First-principles data

Measurements on unstrained BaS (Fm-3m) find a volume of 32.58 Å³/atom (diffraction). When rock-salt BaS (space group Fm-3m) (+2.4% biaxial strain in the (001) plane) is calculated with PBE+D3(BJ), the cell volume per atom is 33.8 Å³/atom.

When NaInSe2 (space group R-3m, #166) (at 2 GPa) is calculated with DFT-PBEsol, the Voigt–Reuss–Hill shear modulus is 28.93 GPa, the polycrystalline Young's modulus (Hill) is 73.05 GPa, the elastic stiffness constant C11 is 101.8 GPa, the elastic stiffness constant C12 is 35.99 GPa and the elastic stiffness constant C13 is 30.94 GPa.

As measured, Rh (Fm-3m) at ambient pressure has a volume of 13.75 Å³/atom (diffraction). When rhodium (space group Fm-3m, #225) (at 15 GPa) is calculated with DFT (r2SCAN), the cell volume per atom is 13.1 Å³/atom.

When TiOs (Pm-3m) is measured, the volume is 14.47 Å³/atom (diffraction). When B2 TiOs (space group Pm-3m, #221) is calculated with DFT-PBEsol, the cell volume per atom is 14.3 Å³/atom.

We ran PET-OMat-S (machine-learned potential) on TiMo3 (space group Cmmm, #65) and found that its lowest zone-centre optic mode frequency (negative when imaginary) is 101.2 cm-1.

When ordered ZnS0.5Te0.5 (space group P3m1, #156) ((0001)-plane biaxial strain: +1%) is calculated with Stillinger-Weber (force field), the cell volume per atom is 24.5 Å³/atom.

When GaBP2 (space group R3m, #160) is calculated with PBE+D3(BJ) (remark: doubtful), the ε_s is 11.4.

When unstrained BN (hexagonal, P63/mmc) is measured, the band gap is 5.96 eV. When wurtzite boron nitride ((10-10)-plane biaxial strain: -3.6%) is calculated with HSE06@PBE, the calculated bandgap energy is 6.39 eV.

When copper dialuminide (space group Cmcm, #63) (in the TiAl2 lattice) is calculated with DFT-PBE, the electronic density of states near the Fermi level (within about 0.2 eV) is 0.414 states/eV per atom.

We ran SevenNet-l3i5 (machine-learned potential) on MgZn2O3 (space group I4/mmm, #139) and found that its cell volume per atom is 10.0 Å³/atom.

We ran GW (G₀W₀@PBE) on antifluorite lithium selenide (uniaxial strain ∥ [001]: -1.6%) and found that its calculated direct band gap is 5.100 eV.

When AuCu3-type LuPt3 is calculated with DFT (r2SCAN), the electronic density of states near the Fermi level (within about 0.2 eV) is 0.675 states/eV per atom and the mean Fermi speed is 4.148 10⁵ m/s.

When ordered CdS0.5Se0.5 (space group P-4m2, #115) ((001)-plane biaxial strain: -2.4%) is calculated with DFT-PBEsol, the reciprocal of the direction-averaged inverse hole effective mass is 0.178 m₀, the Voigt–Reuss–Hill shear modulus is 15.38 GPa, the polycrystalline Young's modulus (Hill) is 42.51 GPa, the elastic stiffness constant C11 is 85.26 GPa and the elastic stiffness constant C12 is 37.26 GPa.

We ran DFT (LDA) on SrPd2Si2 (space group I4/mmm, #139) and found that its electronic density of states near the Fermi level (within about 0.2 eV) is 0.559 states/eV per atom.

We ran DFT-PBEsol on TiSnC2 (space group P-4m2) and found that its θ_D from elastic constants is 427.2 K.

As measured, SnO2 (P42/mnm) has a volume of 11.92 Å³/atom (diffraction). We ran DFT-PBEsol on rutile tin dioxide (space group P42/mnm, #136) and found that its cell volume per atom is 12.2 Å³/atom.